Simulation summary

Within r²SCAN, hexagonal Hf₂Ti₂C₃S (space group P6₃/mmc) is found to have a calculated band gap of 0.00 eV.
Within HSE06, Cu2InAlTe4 (space group I-4) is found to have a calculated band gap of 1.55 eV.
monoclinic Mo₃Cl₇ (space group C2/m) was studied in r²SCAN+U+rVV10, where its E_f equals -1.05 eV/atom.
Within r²SCAN+U, cubic Co₄B₆O₁₃ (space group I4̄3m) is found to have a mass per unit volume of 4.02 g/cm3 and an energy above the lowest-energy combination of other phases of -50 meV/atom.
Within r²SCAN+rVV10, monoclinic BeB₅Se (space group C2/m) is found to have a mass per unit volume of 3.47 g/cm3, an energy above the lowest-energy combination of other phases of 259 meV/atom, a cohesive energy of 5.45 eV/atom and a Fermi-level density of states of 0.04 per eV per atom.
tetragonal NpAsTe (space group I4/mmm) was studied in r²SCAN+rVV10, where its volume equals 25.7 Å³ per atom.
Within r²SCAN+rVV10, monoclinic Mg(HF)₂(BF₄)₂ (space group P2₁/c) is found to have a calculated smallest valence-to-conduction band separation at the same k-point of 9.04 eV.
Within r²SCAN+D4, orthorhombic aluminum oxyfluoride (space group Pmmn) is found to have an E_f of -3.52 eV/atom.
Within r²SCAN, orthorhombic GdRhSi (space group Pnma) (remark: the magnetic order is undecided) is found to have a net magnetic moment μ of 2.42 μB per atom.
cubic CrTc (space group Pm3̄m) was studied in r²SCAN, where its rigidity modulus equals 97 GPa and its Young's modulus (Y) equals 258 GPa.
Experiment gives Sr2MnO3Cl (P4/nmm) a volume of 15.54 Å³/atom (diffraction). tetragonal Sr₂MnO₃Cl (space group P4/nmm) was studied in PBE, where its volume equals 16.3 Å³ per atom.
Within r²SCAN, hexagonal K₃Bi₂(PO₄)₃ (space group P6₃/m) is found to have a mass per unit volume of 4.60 g/cm3, an energy above the lowest-energy combination of other phases of 55 meV/atom and a cohesive energy of 4.77 eV/atom.
Within r²SCAN+U, CoMnO2 (space group Pmn21) is found to have a mass per unit volume of 4.59 g/cm3 and an energy above the lowest-energy combination of other phases of 56 meV/atom.
monoclinic B₁₄Se₅ (space group Cm) was studied in r²SCAN+rVV10, where its calculated band gap equals 2.25 eV.
Within r²SCAN, a (0001)-oriented surface of hexagonal LuAgSn (space group P6₃mc) is found to have a surface energy per unit area of 1.37 J m-2.
tetragonal SrPbBr₄ (space group I4₁/amd) was studied in r²SCAN+rVV10, where its E_f equals -1.71 eV/atom.